First-principles data

With r2SCAN+rVV10, we obtain for HgOS (I-4, tetragonal) a ΔH$_{f}$ of -0.65 eV/atom. With r2SCAN, we obtain for RuIr$_{2}$Ga$_{4}$Sn (P-4n2, tetragonal) a ΔH$_{f}$ of -0.38 eV/atom. Calculations on SiS$_{2}$ (C2/c, monoclinic) with r2SCAN yield a ΔH$_{f}$ of -0.73 eV/atom. In experiments on SiS2 (Ibam), the formation enthalpy is -250 kJ/mol (298 K, thermochemical tables). With r2SCAN+rVV10, we obtain for Nb3Sb2Te5 (I-43m) a ΔH$_{f}$ of -0.50 eV/atom. With HSE06, we obtain for Bi$_{14}$Mo$_{5}$O$_{36}$ (C2, monoclinic) a ΔH$_{f}$ of -1.48 eV/atom. Calculations on Sr$_{3}$LaMnCrO$_{8}$ (Amm2, orthorhombic) with r2SCAN+U yield a ΔH$_{f}$ of -2.97 eV/atom. Calculations on Cs$_{8}$Ga$_{27}$As$_{19}$ (R3, rhombohedral) with r2SCAN+rVV10 yield a ΔH$_{f}$ of -0.45 eV/atom. With BEEF-vdW, we obtain for K$_{3}$Pd$_{8}$Hg (R3m, rhombohedral) a ΔH$_{f}$ of -0.07 eV/atom. Calculations on Ba2LaSc2O6 (I4/mmm) with r2SCAN yield a ΔH$_{f}$ of -3.40 eV/atom. With r2SCAN, we obtain for CeMn26Co27 (Pm-3m) a ΔH$_{f}$ of -0.12 eV/atom. Calculations on Zr$_{2}$GaAl$_{3}$ (P6$_{3}$/mmc, hexagonal) with r2SCAN yield a ΔH$_{f}$ of -0.60 eV/atom. Calculations on Ca$_{2}$Th$_{5}$N$_{6}$Cl$_{2}$F$_{4}$ (R-3m, rhombohedral) with r2SCAN+rVV10 yield a ΔH$_{f}$ of -2.77 eV/atom.